Computed values

r2SCAN predicts that Cu<sub>2</sub>AlS<sub>3</sub> (space group Cc) has an elastic constant (C11) of 136 GPa, an elastic constant (C12) of 64.7 GPa, an elastic constant (C13) of 57.6 GPa, an elastic constant (C22) of 137 GPa, an elastic constant (C23) of 57.6 GPa and an elastic constant (C33) of 146 GPa. r2SCAN gives Fe<sub>2</sub>Co<sub>2</sub>Ni<sub>3</sub> (space group C2/m) a computed band gap of 0.00 eV. r2SCAN predicts that HfPd<sub>5</sub>Zn (space group P4/mmm) has a nearest neighbours (Pd–Zn) of 2.53 Å, a nearest neighbours (Hf–Pd) of 2.78 Å and a nearest neighbours (Pd–Pd) of 2.78 Å. r2SCAN gives Y<sub>2</sub>Sc<sub>3</sub> (space group I4/mmm) an absorption of a small sphere in water (400 to 700 nm) of 25 μm²/μm³ and an absorption of a small sphere in water (700 to 1350 nm) of 6.2 μm²/μm³. r2SCAN predicts that LaY<sub>2</sub>Ni<sub>3</sub>In<sub>3</sub> (space group Amm2) has a volume of 20.7 Å³/atom. r²SCAN+U predicts that Cs<sub>2</sub>RbCeF<sub>6</sub> (space group P2<sub>1</sub>/c) has a volume of 23.7 Å³/atom. Experiment gives Mo3Co3N (Fd-3m) a bulk modulus of 350 GPa (powder, X-ray diffraction in a diamond anvil cell). r2SCAN gives Mo<sub>3</sub>Co<sub>3</sub>N (space group Fd-3m) a hydrostatic bulk modulus of 258 GPa. r2SCAN gives KCu<sub>2</sub>VS<sub>4</sub> (space group Ama2) a r2SCAN gap without the coupling of 1.25 eV. r²SCAN+U gives K<sub>2</sub>LiPuBr<sub>6</sub> (space group P2<sub>1</sub>/c) a band centre from the valence band top (filled shells, Br 4p) of -1.95 eV. r2SCAN gives Nb<sub>4</sub>CAs<sub>2</sub> (space group Pbam) a formation energy of -0.66 eV/atom. r²SCAN+rVV10 predicts that Tl<sub>4</sub>UPu<sub>3</sub>Te<sub>8</sub> (space group R-3m) has a magnetic moment of 0.00 μB/atom. r²SCAN shifted to the HSE06 gap gives NaNdP<sub>4</sub>O<sub>12</sub> (space group P2<sub>1</sub>/c) (remark: 4f levels left out) an onset of direct absorption at 1 per μm of 8.04 eV, a computed onset above band gap of 0.36 eV, an onset of direct absorption at 10 per μm of 8.31 eV, a direct absorption at 589 nm of 0.00 per μm and an efficiency of an ideal solar cell 0.5 μm thick by direct absorption of 0.0 %. r²SCAN+rVV10 gives C10H10N2S6 (space group P-1) an electrons per atom (filled shells, C 2p) of 2.7, a band centre from the valence band top (filled shells, C 2p) of -5.53 eV, an electrons per atom (filled shells, H 1s) of 0.7, a band centre from the valence band top (filled shells, H 1s) of -5.41 eV, an electrons per atom (filled shells, N 2p) of 3.2 and a band centre from the valence band top (filled shells, N 2p) of -6.86 eV. r²SCAN+rVV10 gives Rb<sub>3</sub>PaSe<sub>8</sub> (space group I-42m) a band centre from the valence band top (filled shells, Se 4p) of -2.47 eV. r2SCAN predicts that Mn<sub>3</sub>NiPt<sub>4</sub> (space group I4/mmm) has a volume of 14.3 Å³/atom. HSE06 predicts that C<sub>6</sub>H<sub>5</sub>BrN<sub>2</sub>O<sub>2</sub> (space group Pna2<sub>1</sub>) has a computed least direct gap of 2.84 eV and a computed band gap with spin-orbit coupling of 2.83 eV. r²SCAN+rVV10 gives CuAlCl4 (space group Pna21) a shear modulus of 9.2 GPa, a Young's modulus of 23.1 GPa, a Poisson ratio of 0.26, a density of 2.74 g/cm³, a hydrostatic bulk modulus of 16.0 GPa and a universal anisotropy index of 0.50. r²SCAN+U predicts that KPbPu<sub>2</sub>Cl<sub>8</sub> (space group P2/m) has a magnetisation of 0.33 T and a spin polarisation at Fermi level of 100 %. r2SCAN gives Ca<sub>5</sub>In<sub>2</sub>Si<sub>2</sub> (space group Cmce) a permittivity at 633 nm (ε1) of 3.7 and a permittivity at 633 nm (ε2) of 12. r²SCAN shifted to the HSE06 gap predicts that magnesium tellurite (MgTeO<sub>3</sub>) (space group Pnma) has a refractive index at long wavelengths of 2.08, an electronic permittivity of 4.34, a refractive index at 589 nm of 2.14, a birefringence at long wavelengths of 0.167, a birefringence at 589 nm of 0.186 and a Abbe number of 27. r2SCAN predicts that CeCo2As2 (space group I4/mmm) has a reflectance (450 nm) of 42 %, a reflectance (550 nm) of 50 %, a reflectance (633 nm) of 52 % and a reflectance (650 nm) of 53 %. r2SCAN gives B2 rhodium aluminide a states at the Fermi level per eV per atom of its element (Rh 4d) of 0.27 and a states at the Fermi level per eV per atom of its element (Al 3p) of 0.13. r²SCAN+rVV10 gives Sr₄IrCl₃ (strontium iridium chloride) (space group P2/c, #13) a mean Bader charge (Sr) of 1.36 e, a mean Bader charge (Ir) of -2.65 e and a mean Bader charge (Cl) of -0.93 e. r²SCAN+U gives Ba6La2Fe4O15 (space group Cc) an effective density of valence states at 300 K of 3.1e+20 per cm³, a distance to the next valence band of its spin of 0.00 eV and a distance to the valence top of the other spin of 0.04 eV. r2SCAN gives CeZnAsN (space group R-3m) a volume of 18.2 Å³/atom. r2SCAN predicts that PtAu5Zn6 (space group Immm) has a permittivity at 633 nm (ε1) of -14 and a permittivity at 633 nm (ε2) of 5.8. r2SCAN gives SrPdCu2Si (space group Imm2) a reflectance (450 nm) of 52 %, a reflectance (550 nm) of 54 %, a reflectance (633 nm) of 56 % and a reflectance (650 nm) of 57 %. r²SCAN+rVV10 predicts that BiSbP (space group P-1) has a mean interband ε2 from 800 to 2500 nm of 33. r2SCAN predicts that BaCa<sub>4</sub>Ge<sub>3</sub> (space group P4/mmm) has a mean interband ε2 from 800 to 2500 nm of 6.7. r²SCAN+U shifted to the HSE06 gap predicts that Co<sub>2</sub>OF<sub>3</sub> (space group Imma) has a refractive index at 589 nm (along a) of 1.93, a refractive index at 589 nm (along b) of 1.69 and a refractive index at 589 nm (along c) of 2.94. r2SCAN predicts that rubidium ruthenate(VI) (Rb<sub>2</sub>RuO<sub>4</sub>) (space group Pnma) (remark: elastically unstable) has a density of 4.01 g/cm³. r2SCAN predicts that Ca2Cu (space group C2/m) has an elastic constant (C46) of -0.9 GPa.